First-principles data

GFN1-xTB (tight binding) gives tetragonal Ag2HgI4 (I-4, no. 82) (-1.2% biaxial strain in the (001) plane) a volume of 36.8 Å^3/atom. Measurements on unstrained Ag2HgI4 (I-4) find a volume of 36.01 Å³/atom (diffraction).